compound  space group  method  remark  mean atomic volume [Å^3/atom]  experiment
Li3TlSe3  Pm-3m  PBEsol  -  23.9  -
SnSi5Ge10  Imm2  PBE  -  23.4  -
CoAuIn4  R-3m  PBE  -  22.3  -
Ge4BiSb3Se10  Pm  PBEsol  -  25.8  -
InAl2Ga3N6  Cm  PBE  -  12.0  -
NaAgPdH4  I-4m2  RPBE  -  12.4  -
cubic InAs  F-43m  PBEsol  -  28.1  volume = 27.79 Å³/atom (diffraction)
HfTiVN3  P3m1  PBE  doubtful  10.1  -
CaZnC2O6  R-3  PBE+D3(BJ)  -  10.9  -
InGaN2  P-4m2  PET-OMAD-S (machine-learned potential)  -  13.3  -
MgZnCdO3  Cm  PBE  -  13.7  -
ScZr3Si4  Imm2  PET-MAD-S 1.6 (machine-learned potential)  -  17.8  -
HfZrGe2O8  I-4  PBEsol  -  10.3  -
chalcopyrite AgGaSe2  -  SevenNet-0 (machine-learned potential)  -  25.8  volume = 24.26 Å³/atom (diffraction)
Zn8Se2Te3S3  Pm  r²SCAN  -  23.4  -
Bi4S4BrCl3  Pm  PBE+D3(BJ)  -  25.7  -